Compound	Space group	Case	Functional	Calculated smallest direct gap [eV]	lab value
Li2TaNbO6	No. 5	-	PBE	3.860	-
TiSi2-type RuAl2	-	-	r²SCAN+D3(BJ)-ATM+SOC	1.294	-
In6TeSe2S3	No. 8	-3.6% uniaxial strain along [100], other dimensions held	r²SCAN+D3(BJ)	1.026	-
C-type Lu2Si2O7	-	-	PBEsol	4.610	optical gap = 7.15 eV (10 K, exciton peak in synchrotron VUV luminescence excitation)
AgNa4Cl5	No. 71	-4.5% biaxial strain in the (001) plane	PBE0@PBE	5.632	-
YLuSi2O7	No. 5	-1.6% biaxial strain in the (001) plane	PBE	4.896	-
Sr2TiSnO6	No. 87	-	TASK	4.037	-
InF3	No. 164	at 12 GPa	PBEsol	4.140	InF3 (R-3c) at ambient pressure: band gap = 8.2 eV
AgHF2	No. 166	at 4 GPa	PBEsol	1.617	-
AgNbO3	Pm-3m	-	RPBE	1.681	AgNbO3 (Pbcm): band gap = 2.8 eV (polycrystal, UV-vis absorption)
Ag2TeO3	Pma2	-	r2SCAN	1.942	-
WMoS3Se	Cm	-1% biaxial strain in the (100) plane	PBE+D3(BJ)	1.239	-
SnSi7C8	No. 6	+1.5% biaxial strain in the (001) plane, other dimensions held	HSE06@PBE	2.601	-
corundum-type Ga2O3	-	+1% biaxial strain in the (0001) plane	PBEsol	2.750	unstrained Ga2O3 (corundum, R-3c): smallest direct gap = 5.32 eV
Al2PAs	R3m	+3% uniaxial strain along [0001], other dimensions held	HSE06@PBE	2.658	-
BiSbSTe2	No. 6	-	BLYP	0.349	-